## Ba1 O6 Pd1 Sb1 (P312)
SevenNet-0 (machine-learned potential) results
arithmetic mean of the Voigt and Reuss shear moduli: 28.50 GPa
Hill Young's modulus EH: 76.23 GPa
elastic stiffness constant C11: 136.1 GPa
elastic stiffness constant C12: 78.67 GPa
elastic stiffness constant C13: 49.35 GPa
elastic stiffness constant C33: 97.04 GPa

## Cl5 F1 Fr2 Ga1 Na1 (I4mm), +1.8% shear strain between [110] and [001]
PET-MAD-S 1.6 (machine-learned potential) results
strain energy per atom: 0.323 meV per atom
σ_shear: 0.276 GPa

## delafossite CuInO₂ (R3̄m), +1.5% uniaxial strain along [11-20]
MACE-MPA-0 (machine-learned potential) results
remark: without LO-TO splitting
ω_max(Γ): 580 1/cm
lab value: unstrained CuInO2 (3-layer polytype, R-3m): highest zone-centre phonon 678 cm⁻¹ (powder, Raman)

## Ba3 Se5 Si1 (I4/mcm)
MACE-MPA-0 (machine-learned potential) results
formation enthalpy: -1.54 eV per atom

## Ca2 Ga1 Nb1 O6 (I4/m)
MACE-MPA-0+D3(BJ) (machine-learned potential) results
mean atomic volume: 11.8 Å3/atom

## SnPtGe (F-43m)
AM05 results
formation enthalpy: -0.40 eV per atom

## Mg1 Mo1 O6 Te1 (P312)
PBEsol+SOC results
directionally averaged hole effective mass (harmonic mean): 1.196 m_e

## Au1 Mg1 Zn2 (P4/mmm)
HISS results
min. optical phonon freq. at Γ (imag. as negative): 84.93 1/cm

## Mg3CdZn2O6 (P3m1)
HSE06 results
calculated bandgap energy: 1.96 eV

## Mg3 N4 Sn1 Sr1 (Cm)
HSE06 results
remark: without LO-TO splitting
ω_max(Γ): 729 1/cm

## ordered TiIn₀.₅Al₁.₅ (Cmmm)
PBEsol results
formation enthalpy: -0.33 eV per atom

## Zr3NiN (Cmcm)
PET-OMat-S (machine-learned potential) results
min. optical phonon freq. at Γ (imag. as negative): 88.62 1/cm

## O2 Rb1 Sc1 (P6₃/mmc), at 6 GPa
GW (G0W0 from r2SCAN) results
calculated lowest direct band-gap energy E_dir: 6.153 eV

## ordered Be₂Zr₀.₅Ti₀.₅ (Immm), +1% biaxial strain in the (001) plane
HSE06 results
calculated bandgap energy: 0.00 eV

## Pt1 Ti1 W2 (Ama2)
PET-OMAD-S (machine-learned potential) results
arithmetic mean of the Voigt and Reuss shear moduli: 97.30 GPa
Hill Young's modulus EH: 258.7 GPa
Voigt-Reuss-Hill Poisson ratio ν_VRH: 0.330
longitudinal sound speed in the polycrystalline material: 4.821 km/s
shear sound speed (polycrystalline): 2.431 km/s
θD from elastic constants: 326.2 K

## Al1 In1 O6 Ti1 Zn1 (R3)
LDA+U results
shear sound speed (polycrystalline): 3.564 km/s
θD from elastic constants: 550.2 K